Simulation summary

When Rb6CdBr8F32 (P422) is calculated with r2SCAN+rVV10, the atomic volume is 18.2 Å³/atom. We ran r2SCAN+rVV10 on Li3Al2 (R-3m) and found that its atomic volume is 16.1 Å³/atom. We ran r2SCAN+rVV10 on LiAs3O4Cl2 (Cc) and found that its atomic volume is 16.6 Å³/atom. We ran r²SCAN on Cs2ZnF4 (I4/mmm) and found that its atomic volume is 18.9 Å³/atom. We ran r2SCAN+rVV10 on BaPtCd (F-43m) and found that its atomic volume is 29.8 Å³/atom. We ran r2SCAN+rVV10 on LiMgCl3 (R-3) and found that its atomic volume is 19.7 Å³/atom. We ran r²SCAN on Cs2Te (Pnma) and found that its atomic volume is 53.2 Å³/atom. We ran rev-vdW-DF2 on BiMgI2 (R-3m) and found that its atomic volume is 36.2 Å³/atom. When monoclinic Cu2SiS3 (Cc) is calculated with r2SCAN+rVV10, the atomic volume is 17.2 Å³/atom. When BaPt2Al2 (P4/nmm) is calculated with GGA-PBEsol, the atomic volume is 20.5 Å³/atom. When HgZr2N2Se2 (P-3m1) is calculated with r²SCAN, the atomic volume is 19.2 Å³/atom. When CuRuO2 (R-3m) is calculated with r²SCAN, the atomic volume is 11.2 Å³/atom. We ran r2SCAN+rVV10 on BeSn2OF4 (C2/m) and found that its atomic volume is 13.7 Å³/atom. When Tl2P2S6 (Immm) is calculated with optB86b-vdW, the atomic volume is 24.2 Å³/atom. Experiment gives it a volume of 24.65 Å³/atom (diffraction). When Sr2SnSe3 (Imm2) is calculated with r2SCAN+rVV10, the atomic volume is 29.6 Å³/atom. We ran HSE on Cs2CaGeF6 (Fm-3m) and found that its atomic volume is 18.7 Å³/atom. We ran r²SCAN on LiRu3Al4 (P4/mmm) and found that its atomic volume is 13.7 Å³/atom. We ran r2SCAN+rVV10 on KMgP (P63/mmc) and found that its atomic volume is 27.0 Å³/atom. We ran r2SCAN+rVV10 on LiMnBi (P4/nmm) and found that its atomic volume is 21.8 Å³/atom. We ran optB86b-vdW on Bi2SnTe4 (R-3m) and found that its atomic volume is 33.7 Å³/atom. We ran r²SCAN on Sr3Al2Si2 (Immm) and found that its atomic volume is 28.0 Å³/atom. As measured, Sr3Al2Si2 (Immm) has a volume of 26.64 Å³/atom (diffraction). We ran r2SCAN+rVV10 on In3PS2 (P3m1) and found that its atomic volume is 26.1 Å³/atom. We ran r2SCAN+rVV10 on Li2HgGeTe4 (I-42m) and found that its atomic volume is 27.7 Å³/atom. When Y4MgAg3 (Im-3m) is calculated with r²SCAN, the atomic volume is 24.6 Å³/atom. When Zr2N2S (P-3m1) is calculated with HSE, the atomic volume is 14.4 Å³/atom. In experiments on it, the volume is 14.43 Å³/atom (diffraction). We ran r²SCAN on PdBe2 (I4/mmm) and found that its atomic volume is 10.3 Å³/atom. When Mo2CoGa2B2 (Cmmm) is calculated with r²SCAN, the atomic volume is 11.4 Å³/atom. We ran r²SCAN on BaSrPt (R3m) and found that its atomic volume is 42.3 Å³/atom. We ran GGA-PBEsol on cubic sodium thiophosphate and found that its atomic volume is 20.8 Å³/atom. In experiments on Na3PS4 (P-421c), the volume is 21.44 Å³/atom (300 K, diffraction). When MgB8O6 (C2/m) is calculated with r²SCAN, the atomic volume is 8.6 Å³/atom. We ran GGA-PBEsol on MgHf2N3 (R3m) and found that its atomic volume is 12.0 Å³/atom. When Li2AlCl5 (P21) is calculated with r2SCAN+rVV10, the atomic volume is 23.7 Å³/atom.